| crystal | symmetry | measured | theory | cell volume per atom [Å^3/atom] |
|---|---|---|---|---|
| Al2Gd | Fd-3m, #227 | - | DFT-r2SCAN | 20.5 |
| CuYBaTe3 | Cmcm, #63 | volume = 30.44 Å³/atom (diffraction) | DFT-r2SCAN | 31.6 |
| ε-Cu3Sn | Pmmn | volume = 14.05 Å³/atom (diffraction) | DFT-r2SCAN | 14.0 |
| γ-tellurium dioxide | - | volume = 15.23 Å³/atom (diffraction) | DFT-HSE06 | 16.5 |
| calcium zirconium borate | R-3, #148 | - | rev-vdW-DF2 | 11.4 |
| Ba5Bi3 | P63/mcm | - | r²SCAN+rVV10 | 44.2 |
| Al2Nb3TiC2 | P3m1, #156 | - | DFT-r2SCAN | 14.3 |
| NiNbSi | Pnma, #62 | - | DFT-r2SCAN | 13.4 |
| Ga3InSe4 | P6_3mc, #186 | - | r²SCAN+rVV10 | 25.7 |
| LaSnO | P4/nmm | - | DFT-r2SCAN | 23.5 |
| AgTeO3 | P2_1/m, #11 | - | r²SCANh | 13.8 |
| Hf3SiO8 | P-43m, #215 | - | DFT-HSE06 | 10.4 |
| WBa3N3 | P6_3/m, #176 | - | DFT-r2SCAN | 24.6 |
| InBi4Se7 | P-3m1, #164 | - | r²SCAN+rVV10 | 28.4 |
| MgYO | Cmce, #64 | - | DFT-r2SCAN | 21.0 |
| BiTa3O9 | P21/m | - | DFT-r2SCAN | 12.9 |
| Ba6Sb3O | Cmc2_1, #36 | - | r²SCAN+rVV10 | 43.7 |
| SnHgSr | P6_3mc, #186 | - | DFT-r2SCAN | 29.3 |
| MnZrO3 | R-3 | - | DFT-r2SCAN | 12.2 |
| CoFe4SiB2 | I4/mcm, #140 | - | DFT-r2SCAN | 9.7 |
| GaY3Li | Cmcm, #63 | - | DFT-r2SCAN | 25.7 |
| orthorhombic silicon disulfide | - | volume = 24.96 Å³/atom (diffraction) | r²SCAN+rVV10 | 24.3 |
| Al4Ag3 | C2/m, #12 | - | DFT-r2SCAN | 16.5 |
| α-manganese sulfide | - | volume = 17.82 Å³/atom (diffraction) | DFT-r2SCAN | 17.2 |